First-principles data

Task: estimate the r2SCAN result for Hf3Si3N8 (P31c) (on the lattice of Ge3Si3N8).
Answer: computed band gap 3.32 eV

Task: estimate the PBEsol result for CuAl4 (Ccce) (at 10 GPa).
Answer: density of states within about 0.2 eV of the Fermi level 0.304 states/eV per atom

Q: What does rev-vdW-DF2 give for SnWTe4 (P3m1)?
A: The energy of formation is 0.16 eV per atom.

Q: What does PBEsol give for an isolated sheet of PtAsF (+1.5% uniaxial strain in its plane, at right angles to a shortest lattice vector) (remark: doubtful)?
A: The electron affinity is 4.22 eV.

Task: estimate the PBE result for CuCoSi2 (Pmn2_1) (-2.25% biaxial strain in the (100) plane) (remark: doubtful).
Answer: strain normal to the (100) plane 2.804 %

Q: What does LAK give for BiIn3Pd8 (P-6m2)?
A: The volume is 18.6 Å³ per atom.

Q: What does PET-OMat-S (machine-learned potential) give for zinc-blende InP (remark: without LO-TO splitting)?
A: The top optical phonon is 284 cm⁻¹.
Measurements on InP (F-43m) find a highest zone-centre phonon of 306.9 cm⁻¹ (zinc blende (B3), confocal micro-Raman).

Q: What does TPSS give for TeSO6 (R-3)?
A: The volume is 9.8 Å³ per atom.

Q: What does PBEsol give for TiGe (P6_3/mmc) (started as P63/mmc)?
A: The lattice constant a is 4.389 Å, the lattice constant c is 5.003 Å, the density is 4.796 g/cm³, the mean distance to the nearest neighbour is 2.501 Å and the shortest distance from Ti to another atom is 2.501 Å.
When TiGe (orthorhombic, Pmm2) is measured, the density is 5.86 g/cm³.

Task: estimate the GFN1-xTB (tight binding) result for WSi3C4 (P3m1).
Answer: density of states within about 0.2 eV of the Fermi level 0.287 states/eV per atom

Task: estimate the PBEsol result for ZrSnSr2O6 (P4/mmm) (at 3 GPa).
Answer: lattice constant a 5.735 Å, lattice constant c 4.083 Å, density 5.950 g/cm³, mean distance to the nearest neighbour 2.194 Å, shortest distance from O to its first shell of neighbours 2.016 Å and longest distance from O to its first shell of neighbours 2.042 Å

Q: What does rev-vdW-DF2 give for zinc-blende GaN (+3% biaxial strain in the (110) plane)?
A: The computed band gap is 0.93 eV.
Measurements on unstrained GaN (zincblende, F-43m) find a band gap of 3.3 eV (0 K).

Q: What does PBE give for Ta3SnSe6 (P63/mcm)?
A: The computed band gap is 0.00 eV.

Task: estimate the PET-OMAD-S (machine-learned potential) result for SiO2 (Fddd) (-0.5% biaxial strain in the (001) plane).
Answer: volume 13.8 Å³ per atom
Experimentally, unstrained SiO2 (P3221) has a volume of 12.56 Å³/atom (diffraction).

Task: estimate the PW91 result for zeta-Mn2N.
Answer: net moment 1.27 μB per atom

Q: What does rev-vdW-DF2 give for BiCuNH (R3m)?
A: The density is 8.630 g/cm³, the mean distance to the nearest neighbour is 2.108 Å, the lattice constant a is 3.240 Å, the lattice constant c is 18.26 Å and the mean distance from the Cu site to its 3 nearest neighbours is 1.925 Å.